First-principles data

vdW-DF3-opt2 run on Rb2CuVS4 (space group Fddd) finished: E_f = -1.1 eV atom⁻¹
r2SCANh run on UB2 (space group P6/mmm) finished: lattice constant a = 3.085 Å, c = 4.040 Å [measured: a = 3.131, c = 3.986 Å (hexagonal, B-poor)]
vdW-DF3-opt2 run on CsGdZnTe3 (space group Cmcm) finished: V/N = 36 Å^3/atom [measured: volume = 35.98 Å³/atom (153 K, diffraction)]
LAK run on SrFe2As2 (space group I4/mmm) (remark: in its own antiferromagnetic order) finished: net magnetic moment μ = 0.0 μ_B/atom
PBE0 run on rutile ZnF2 (space group P42/mnm) finished: E_f = -2.5 eV atom⁻¹ [measured: formation enthalpy = -764.4 kJ/mol (298 K, fluorine bomb calorimetry)]
PBEsol, harmonic, on the crystal relaxed again in that run on ordered chalcopyrite ZnSnP2 (remark: without LO-TO splitting) finished: ω_max(Γ) = 350 cm⁻¹
HSE06 hybrid DFT run on lithiophilite (LiMnPO4), on the r2SCAN+rVV10 structure (remark: on the structure from r²SCAN+rVV10) finished: ε∞ = 2.82
RPBE run on MnAl2O4 spinel (space group Fd-3m) finished: E_f = -2.4 eV atom⁻¹ [measured: formation enthalpy = -501.4 kcal/mol (spinel, 298 K)]
MS2 run on jalpaite (Ag3CuS2) finished: lattice constant a = 8.256 Å, c = 12.376 Å [measured: a = 8.648, c = 11.788 Å (tetragonal jalpaite, powder, 300 K, diffraction)]
r2SCAN meta-GGA run on ThOTe (space group P4/nmm) (remark: it relaxed far from the starting structure) finished: E_f = -2.9 eV atom⁻¹
B3LYP run on Eu (space group Im-3m) finished: compression modulus = 12 GPa [measured: Eu (bcc, Im-3m): bulk modulus = 8.3 GPa (300 K)]
HSEsol run on antifluorite Li2Se finished: calculated band gap = 3.7 eV
optB88-vdW run on cubic Ag2WO4 finished: V/N = 15 Å^3/atom
rVV10 run on NiCO3 (space group R-3c) finished: calculated band gap = 1.8 eV
vdW-DF3-opt2 run on cubic Y2O3 (space group Ia-3) finished: elastic constant C33 = 216 GPa, elastic constant C44 = 75.4 GPa, elastic constant C66 = 75.4 GPa [measured: C44 = 67 GPa (cubic, single crystal, 298 K)]
r2SCANh run on wurtzite AlN (space group P63mc) finished: calculated minimum vertical gap between the valence and conduction bands = 5.67 eV [measured: band gap = 6.28 eV (hexagonal, 0 K)]
vdW-DF2 run on Na2CdGe2S6 (space group Cc) finished: E_f = -0.8 eV atom⁻¹
r2SCAN meta-GGA run on 2H-WSe2 finished: E_coh = 4.96 eV atom⁻¹ [measured: cohesive energy = 5.13 eV per atom (heats of formation)]
TASK run on LaCuOS (space group P4/nmm), on the r2SCAN structure finished: calculated minimum vertical gap between the valence and conduction bands = 2.42 eV [measured: band gap = 3.1 eV (298 K)]
AM05 run on CaC2-type LuC2 (space group I4/mmm) finished: lattice constant a = 3.518 Å, c = 6.002 Å [measured: a = 3.563, c = 5.964 Å (CaC2 type, 297 K, neutron diffraction)]
HSE06+D3 run on fcc Ca finished: rigidity modulus μ of the isotropic aggregate = 10.5 GPa, Young's modulus (isotropic average) = 26.4 GPa, Poisson coefficient ν in the isotropic approximation = 0.258, elastic constant C11 = 24.3 GPa, elastic constant C12 = 15.1 GPa, elastic constant C13 = 15.1 GPa [measured: shear modulus = 7.9 GPa, Young's modulus = 19.61 GPa (sublimed calcium, Martens mirror extensometer), Poisson's ratio = 0.31 (fcc, polycrystal), C11 = 27.8 GPa (inelastic neutron scattering), C12 = 18 GPa]
r2SCAN0 run on Bi3(TeO6)(BO3) (space group P63) finished: calculated minimum vertical gap between the valence and conduction bands = 5.24 eV
MACE-MPA-0 (a learned potential that was trained on PBE), at its own relaxed structure and not DFT's run on calcite-type ZnCO3 finished: E_f = -1.3 eV atom⁻¹ [measured: formation enthalpy = -812.78 kJ/mol, or -1.6848 eV/atom (smithsonite, 298 K)]
HSE06 hybrid DFT run on L21 Ni2MnSn finished: V/N = 14 Å^3/atom [measured: volume = 13.85 Å³/atom (diffraction)]
DFT-LDA run on zinc-blende InAs finished: compression modulus = 60 GPa [measured: bulk modulus = 60 GPa (zincblende)]
r2SCAN0 run on tetragonal Zn3P2 finished: Debye characteristic temperature = 380 K [measured: Debye temperature = 369 K (tetragonal, 160 K)]
optB86b-vdW run on Zn2MoO4(TeO3) (space group P21) finished: lattice constant a = 5.179 Å, b lattice parameter = 8.413 Å, c = 7.257 Å, lattice parameter β = 99.35 deg
vdW-DF3-opt2 run on α-Mn2O3 (space group Pbca) finished: net magnetic moment μ = 0.8 μ_B/atom
r2SCANh run on Mo3Sb7 (space group Im-3m) finished: Debye characteristic temperature = 294 K [measured: Debye temperature = 283 K (polycrystal, calorimetric, relaxation calorimetry)]
MS2 run on B2 ZrCo (space group Pm-3m) finished: μ_spin(Zr) = 0.15 μB, μ_spin(Co) = 1.38 μB
HSE06 hybrid DFT run on ThOSe (space group P4/nmm) finished: calculated band gap = 1.6 eV [measured: band gap = 1.65 eV (single crystal, single-crystal optical absorption)]
rev-vdW-DF2 run on spinel CdCr2O4 (space group Fd-3m) finished: E_f = -1.9 eV atom⁻¹